{"compound": "α-Al2O3", "space_group": "R-3c", "method": "r2SCAN meta-GGA", "volume per atom [Å³/atom]": 8.5, "experimental value": "volume = 8.50 Å³/atom (diffraction)"}
{"compound": "SrMgSnSe4", "space_group": "Fdd2", "system": "r2SCAN+rVV10 optimized structure", "method": "PBE0", "calculated energy band gap [eV]": 3.51, "experimental value": "SrMgSnSe4 (orthorhombic): band gap = 1.8 eV"}
{"compound": "L12 ScRh3", "method": "rev-vdW-DF2", "cell parameter a [Å]": 3.899, "experimental value": "a = 3.909 Å (diffraction)"}
{"compound": "P-phase sodium metaniobate", "method": "BEEF-vdW", "formation energy from the elements [eV atom⁻¹]": -2.51, "experimental value": "formation enthalpy = -1315.9 kJ/mol, or -2.7277 eV/atom (298 K)"}